Computed values

compound & space group & functional & remark & result & experiment \\
\hline
InScPBr & P4mm & rev-vdW-DF2 & - & volume 27.7 Å³ per atom & - \\
NaInS2 & R-3m & PBEsol & without LO-TO splitting & top optical phonon 284 cm⁻¹ & NaInS2 (rhombohedral layered, R-3m): highest zone-centre phonon 293 cm⁻¹ (film, 300 K, Raman) \\